Calculated properties

Q: What does LDA give for Cd3S2Se (Cm) (-2.25% biaxial strain in the (100) plane)?
A: The electron band mass is 0.08 m_e.

Task: estimate the r²SCAN result for calcite-type GaBO3 (biaxially strained by -1.2% in the (0001) plane).
Answer: electron band mass 0.59 m_e

Q: What does PBE+D3 give for LaAlO3 (Imma) (-2% biaxial strain in the (001) plane)?
A: The electron band mass is 0.66 m_e.

Q: What does PBE+D3(BJ) give for Ga4TeSe2S (P3m1)?
A: The electron band mass is 0.12 m_e.

Task: estimate the GGA-PBEsol result for Pb2TiSnO6 (Pmm2, orthorhombic).
Answer: electron band mass 0.59 m_e

Task: estimate the PBE+D3(BJ) result for Al2SeS (R3m, rhombohedral).
Answer: electron band mass 0.46 m_e

Q: What does PBEsol+D3(BJ) give for HgZn3Se2Te2 (Pmm2, orthorhombic) (+1.5% strain applied along the [100] axis)?
A: The electron band mass is 0.04 m_e.

Task: estimate the LDA result for MoAsF (R3m, rhombohedral) (+2.25% strain applied along the [1-100] axis) (remark: doubtful).
Answer: electron band mass 0.96 m_e

Q: What does GGA-PBE give for YSc6InN8 (C2/m, monoclinic) (+2.4% strain along the [001] axis, no transverse cell relaxation)?
A: The electron band mass is 0.30 m_e.

Q: What does GLLB-SC give for gamma-Ge3N4 (Fd-3m, cubic)?
A: The electron band mass is 0.18 m_e.

Q: What does GGA-PBEsol give for YScInN3 (P3m1, trigonal)?
A: The electron band mass is 0.46 m_e.

Q: What does GGA-PBE give for Cs2PdI2F4 (C2/m, monoclinic) (+0.5% strain applied along the [010] axis) (remark: doubtful)?
A: The electron band mass is 0.20 m_e.

Q: What does LDA give for InGaAl2P4 (Cm, monoclinic)?
A: The electron band mass is 0.33 m_e.

Task: estimate the mBJ result for MgLaAlO4 (I4mm, tetragonal).
Answer: electron band mass 0.56 m_e

Q: What does WC give for zincblende AlP (F-43m, cubic) (biaxially strained by +0.8% in the (111) plane)?
A: The electron band mass is 0.33 m_e.

Task: estimate the GGA-PBEsol result for Ga5Cl9 (R-3c) (at 6 GPa).
Answer: electron band mass 0.46 m_e

Q: What does revPBE give for MgZnSc4O8 (F-43m, cubic)?
A: The electron band mass is 0.62 m_e.

Task: estimate the GGA-PBEsol result for Sc2InYN4 (P4/mmm) (remark: doubtful: the gap is so narrow that the bands may be inverted).
Answer: electron band mass 0.20 m_e

Task: estimate the GGA-PBEsol result for K3NbO8 (I-42m, tetragonal) (biaxially strained by -1% in the (110) plane).
Answer: electron band mass 2.16 m_e

Q: What does GGA-PBEsol give for Mg5ZnO6 (C2/m) (-2.4% biaxial strain in the (001) plane)?
A: The electron band mass is 0.34 m_e.

Task: estimate the PBE+D3(BJ) result for high quartz (SiO2).
Answer: electron band mass 0.52 m_e
In the lab, SiO2 (amorphous) shows an electron mass of 0.5 m_e (film, tunnelling effective mass, thermally grown thin oxide, Fowler-Nordheim tunnelling).

Task: estimate the r²SCAN result for cubic BaTiO3 (Pm-3m, cubic).
Answer: electron band mass 0.64 m_e
As measured, BaTiO3 (P4mm) has an electron mass of 6.5 m_e (n-type).

Task: estimate the GGA-PBE result for Pb2ZrTiO6 (Pmm2, orthorhombic) (biaxially strained by +2.4% in the (010) plane) (remark: doubtful).
Answer: electron band mass 0.54 m_e

Q: What does GGA-PBE give for Ta3SbS10 (Pm) (remark: doubtful: the gap is so narrow that the bands may be inverted)?
A: The electron band mass is 1.20 m_e.

Task: estimate the vdW-DF-C09 result for SnSi3O8 (R3m).
Answer: electron band mass 0.88 m_e

Q: What does optB88-vdW give for Ga3PAs2 (P3m1, trigonal) (-3% strain applied along the [1-100] axis) (remark: doubtful)?
A: The electron band mass is 0.07 m_e.

Task: estimate the r²SCAN+rVV10 result for CdSn2ZnO4 (P4mm, tetragonal).
Answer: electron band mass 0.38 m_e

Task: estimate the GGA-PBE result for open-framework Si (Si24) (-3.6% strain along the [010] axis, no transverse cell relaxation).
Answer: electron band mass 0.33 m_e
As measured, unstrained Si (Fd-3m) has an electron mass of 0.26 mₑ (a conductivity mass).

Q: What does GLLB-SC give for GaAlN2 (Cm, monoclinic) (biaxially strained by -2.4% in the (100) plane)?
A: The electron band mass is 0.26 m_e.

Q: What does GGA-PBE give for HfWO5 (Pmn21)?
A: The electron band mass is 0.76 m_e.

Q: What does GGA-PBE give for GeZrSi2O8 (I-4m2)?
A: The electron band mass is 0.35 m_e.

Task: estimate the LDA result for Cs2SnGeBr6 (P4/m) (remark: doubtful: the gap is so narrow that the bands may be inverted).
Answer: electron band mass 0.07 m_e